{"compound": "Ba2SrNP", "space_group": "P4/mmm", "method": "DFT-LDA", "lowest Γ-point phonon frequency excluding acoustic modes (imaginary reported as negative) [cm-1]": -126.2}
{"compound": "Hf2IrPd", "space_group": "I4/mmm", "method": "hybrid DFT (HSE06)", "density of states N(E) averaged over approximately EF ± 0.2 eV [states/eV per atom]": 0.625, "mean Fermi velocity ⟨vF⟩ [10⁵ m/s]": 5.130}
{"compound": "Li4Sr3SnGeN6", "space_group": "Cm", "method": "DFT (PBEsol)", "low-frequency dielectric constant": 25.0}
{"compound": "Lu3Ni4Sb4Y", "space_group": "P-43m", "method": "DFT (r2SCAN)", "formation enthalpy [eV atom⁻¹]": -0.97}
{"compound": "hcp Au", "space_group": "P63/mmc", "system": "started as hcp", "method": "DFT (r2SCAN)", "remark": "doubtful: two programs disagree under PBEsol", "300 K lattice-scattering resistivity in the basal plane [μΩ cm]": 3.138, "EPC constant λ": 0.243, "experimental value": "Au (Fm-3m): resistivity = 2.3 μΩ cm (bonding wire), electron–phonon coupling constant = 0.13 (femtosecond pump-probe reflectivity)"}
{"compound": "H4PdSr2", "space_group": "I4/mmm", "method": "LAK", "formation enthalpy [eV atom⁻¹]": -0.66}
{"compound": "Pb2ZnSeTe2", "space_group": "I-4m2", "method": "DFT (PBEsol)", "remark": "without LO-TO splitting", "highest optical phonon frequency at Γ [cm-1]": 166}
{"compound": "ClO3Rb", "space_group": "R3m", "method": "WC", "atomic volume [Å^3/atom]": 16.8, "experimental value": "volume = 17.51 Å³/atom (diffraction)"}
{"compound": "Cd3Mg2SeTe4", "space_group": "I-4m2", "system": "at 1 GPa", "method": "DFT (PBEsol)", "lowest Γ-point phonon frequency excluding acoustic modes (imaginary reported as negative) [cm-1]": 28.54}
{"compound": "ordered Sn0.25Si0.125Ge0.625", "space_group": "Cm", "method": "vdW-DF2", "atomic volume [Å^3/atom]": 28.9}
{"compound": "As2BrLaO4", "space_group": "P4/mmm", "method": "vdW-DF-cx", "remark": "without LO-TO splitting", "highest optical phonon frequency at Γ [cm-1]": 524}
{"compound": "Br6CdCsSc", "space_group": "P312", "method": "r2SCAN+SOC", "formation enthalpy [eV atom⁻¹]": -1.82}